## AgRuF7 (P21/c)
DFT-HSE06 results
electronic permittivity: 3.24
refractive index: 1.80
birefringence: 0.306
reflectance below the gap: 0.081
electronic polarisability: 12.5 Å³ per formula unit

## Bi3Mg3La (R-3)
DFT-HSE06 results
electronic permittivity: 12.8
refractive index: 3.58
birefringence: 0.217
reflectance below the gap: 0.318
electronic polarisability: 42.9 Å³ per formula unit

## GdKTe2 (R-3m)
r2SCAN+rVV10 and PBEsol results
electronic permittivity: 7.17
ionic permittivity: 5.81
refractive index: 2.68
birefringence: 0.557
reflectance below the gap: 0.208
electronic polarisability: 22.8 Å³ per formula unit

## BaSrAg2As2 (P-3m1)
DFT-HSE06 results
electronic permittivity: 11.4
refractive index: 3.38
birefringence: 0.686
reflectance below the gap: 0.296
electronic polarisability: 28.7 Å³ per formula unit

## ZrCl4 (P2/c)
DFT-HSE06 results
electronic permittivity: 3.16
refractive index: 1.78
birefringence: 0.107
reflectance below the gap: 0.079
electronic polarisability: 13.6 Å³ per formula unit

## Gd2Mo4O15 (P-1)
DFT-HSE06 results
electronic permittivity: 3.63
refractive index: 1.91
birefringence: 0.081
reflectance below the gap: 0.097
electronic polarisability: 35.6 Å³ per formula unit

## AlPS4 (I-4)
DFT-HSE06 results
electronic permittivity: 4.57
refractive index: 2.14
birefringence: 0.022
reflectance below the gap: 0.131
electronic polarisability: 17.7 Å³ per formula unit

## CuYS2 (P2_12_12_1)
DFT-HSE06 results
electronic permittivity: 6.81
refractive index: 2.61
birefringence: 0.146
reflectance below the gap: 0.199
electronic polarisability: 12.6 Å³ per formula unit

## ZnMg8N6 (P6_3/mcm)
DFT-r2SCAN results
remark: has imaginary modes
electronic permittivity: 5.18
ionic permittivity: 8.37
refractive index: 2.28
birefringence: 0.101
reflectance below the gap: 0.152
electronic polarisability: 25.8 Å³ per formula unit

## MoSe2 (P-6m2)
DFT-HSE06 results
electronic permittivity: 11.9
refractive index: 3.46
birefringence: 1.533
reflectance below the gap: 0.304
electronic polarisability: 12.0 Å³ per formula unit
lab value: MoSe2 (2H, P63/mmc): electronic permittivity 17.1 (in the basal plane, infrared reflectivity), refractive index 3.26 (at 400 nm, Kramers-Kronig reflectivity); MoSe2 (layered, uniaxial, P63/mmc): size of the birefringence 1.44 (at 1550 nm, optically negative, spectroscopic ellipsometry)

## Sc2Zn2O5 (R3m)
DFT-HSE06 results
electronic permittivity: 3.76
refractive index: 1.94
birefringence: 0.044
reflectance below the gap: 0.102
electronic polarisability: 12.6 Å³ per formula unit

## PtGdSb (F-43m)
DFT-HSE06 results
electronic permittivity: 16.1
refractive index: 4.01
birefringence: 0.000
reflectance below the gap: 0.361
electronic polarisability: 14.5 Å³ per formula unit

## Ba4TeSe2S (Imma)
r2SCAN and r2SCAN+rVV10 results
electronic permittivity: 4.88
ionic permittivity: 8.18
refractive index: 2.21
birefringence: 0.006
reflectance below the gap: 0.142
electronic polarisability: 39.9 Å³ per formula unit

## CaGeSe2 (Pm)
r2SCAN and r2SCAN+rVV10 results
electronic permittivity: 10.8
ionic permittivity: 19.5
refractive index: 3.28
birefringence: 0.657
reflectance below the gap: 0.284
electronic polarisability: 18.3 Å³ per formula unit

## PdLi2F6 (P4_2/mnm)
DFT-HSE06 results
electronic permittivity: 2.64
refractive index: 1.63
birefringence: 0.062
reflectance below the gap: 0.057
electronic polarisability: 8.10 Å³ per formula unit

## FeYGe2O7 (C2/m)
DFT-HSE06 results
electronic permittivity: 3.66
refractive index: 1.91
birefringence: 0.058
reflectance below the gap: 0.098
electronic polarisability: 15.3 Å³ per formula unit

## VO (Pmmn)
r2SCAN+U and HSE06 results
electronic permittivity: 5.51
ionic permittivity: 4.76
refractive index: 2.35
birefringence: 0.112
reflectance below the gap: 0.162
electronic polarisability: 2.87 Å³ per formula unit

## SrC2-I
DFT-HSE06 results
electronic permittivity: 3.27
refractive index: 1.81
birefringence: 0.163
reflectance below the gap: 0.083
electronic polarisability: 5.89 Å³ per formula unit

## Ca5TeSe4 (I4/m)
r2SCAN and r2SCAN+rVV10 results
electronic permittivity: 5.29
ionic permittivity: 6.01
refractive index: 2.30
birefringence: 0.000
reflectance below the gap: 0.155
electronic polarisability: 38.0 Å³ per formula unit

## K2ZrN6H12 (R-3c)
DFT-HSE06 results
electronic permittivity: 3.06
refractive index: 1.75
birefringence: 0.036
reflectance below the gap: 0.074
electronic polarisability: 19.4 Å³ per formula unit

## LaSr2SbO6 (P2_1/c)
DFT-HSE06 results
electronic permittivity: 3.62
refractive index: 1.90
birefringence: 0.014
reflectance below the gap: 0.097
electronic polarisability: 16.8 Å³ per formula unit

## Sr2InIrO6 (C2/m)
PBEsol+U results
electronic permittivity: 8.80
ionic permittivity: 12.9
refractive index: 2.97
birefringence: 0.285
reflectance below the gap: 0.246
electronic polarisability: 22.4 Å³ per formula unit

## NaVO(PO4) (P21/c)
DFT-HSE06 results
electronic permittivity: 3.43
refractive index: 1.85
birefringence: 0.190
reflectance below the gap: 0.089
electronic polarisability: 9.40 Å³ per formula unit

## MgBaP2O7 (P2_1/c)
DFT-r2SCAN results
electronic permittivity: 2.61
ionic permittivity: 4.73
refractive index: 1.61
birefringence: 0.020
reflectance below the gap: 0.055
electronic polarisability: 12.4 Å³ per formula unit

## TiTl2Ge3O9 (P6_3/m)
DFT-HSE06 results
electronic permittivity: 3.96
refractive index: 1.99
birefringence: 0.027
reflectance below the gap: 0.110
electronic polarisability: 26.0 Å³ per formula unit

## CuY2RbS4 (Cmcm)
DFT-HSE06 results
electronic permittivity: 5.33
refractive index: 2.31
birefringence: 0.169
reflectance below the gap: 0.156
electronic polarisability: 26.4 Å³ per formula unit

## WGdO4Cl (C2/m)
r2SCAN and HSE06 results
electronic permittivity: 3.26
ionic permittivity: 5.34
refractive index: 1.81
birefringence: 0.098
reflectance below the gap: 0.082
electronic polarisability: 12.9 Å³ per formula unit

## orthorhombic NiLi2O2
r2SCAN+U results
electronic permittivity: 4.08
ionic permittivity: 3.84
refractive index: 2.02
birefringence: 0.304
reflectance below the gap: 0.114
electronic polarisability: 5.58 Å³ per formula unit

## SrCaZnAsP (Cmc21)
DFT-r2SCAN results
electronic permittivity: 8.68
ionic permittivity: 7.64
refractive index: 2.95
birefringence: 0.078
reflectance below the gap: 0.243
electronic polarisability: 20.7 Å³ per formula unit

## BaYAgO3 (P21/m)
DFT-HSE06 results
electronic permittivity: 3.95
refractive index: 1.99
birefringence: 0.059
reflectance below the gap: 0.109
electronic polarisability: 13.2 Å³ per formula unit

## ReO3-type WO3
DFT-r2SCAN results
remark: has imaginary modes
electronic permittivity: 7.83
refractive index: 2.80
birefringence: 0.000
reflectance below the gap: 0.224
electronic polarisability: 9.08 Å³ per formula unit
highest polar longitudinal frequency: 929 cm-1
lab value: WO3 (P21/c): electronic permittivity 5 (300 K), refractive index 2.5 (single crystal, 298 K, mean of principal indices, modified Chaulnes method), size of the birefringence 0.42 (single crystal, 298 K, maximum birefringence, modified Chaulnes method)

## EuRbO2 (R-3m)
DFT-HSE06 results
electronic permittivity: 3.47
refractive index: 1.86
birefringence: 0.138
reflectance below the gap: 0.091
electronic polarisability: 7.76 Å³ per formula unit